Computed values

In2GaAl3N6 [#8] | LDA (remark: doubtful: it includes the strain energy of another functional's geometry) | formation energy -0.95 eV/atom
Ga4P3 [#166] | r2SCAN+rVV10 (remark: doubtful: it includes the strain energy of another functional's geometry) | formation energy -0.08 eV/atom
Mo2Co2NiSi4 [#156] | MACE-MPA-0 (machine-learned potential) | formation energy -0.18 eV/atom
AuIn3PAs3 [#38] | SevenNet-l3i5 (machine-learned potential) | formation energy -0.10 eV/atom
ordered PtSn0.5Si0.5 [#31] | PET-MAD-S 1.6 (machine-learned potential) | formation energy -0.60 eV/atom
Mo3ReS8 [#25] | PBE+D3(BJ) | formation energy -0.87 eV/atom
KLaHfZrO6 [F-43m] | MACE-MPA-0 (machine-learned potential) | formation energy -3.28 eV/atom
TiSiSe2 [#25] | rev-vdW-DF2 | formation energy -0.47 eV/atom
CuSe [Fm-3m] | PET-OMat-S (machine-learned potential) (remark: doubtful: it includes the strain energy of another functional's geometry) | formation energy -0.05 eV/atom [measured: CuSe (P63/mmc): formation enthalpy -39.6 kJ/mol (at 298 K, by calorimetry)]
NbWSe2Te2 [#156] | rev-vdW-DF2 | formation energy -0.45 eV/atom
RbGeI3 [#221] | r²SCAN | formation energy -1.01 eV/atom
TaWAs4 [#65] | PET-OMAD-S (machine-learned potential) | formation energy -0.03 eV/atom
ordered Ge0.7Si0.3 [#160] | GGA-PBE (remark: doubtful: it includes the strain energy of another functional's geometry) | formation energy 0.03 eV/atom
NbAlN [#157] | MACE-MPA-0 (machine-learned potential) | formation energy -0.65 eV/atom
YSc2Ga2N5 [#166] | GGA-PBEsol | formation energy -1.22 eV/atom
ordered AlSb0.5As0.5 [#115] | LDA | formation energy -0.30 eV/atom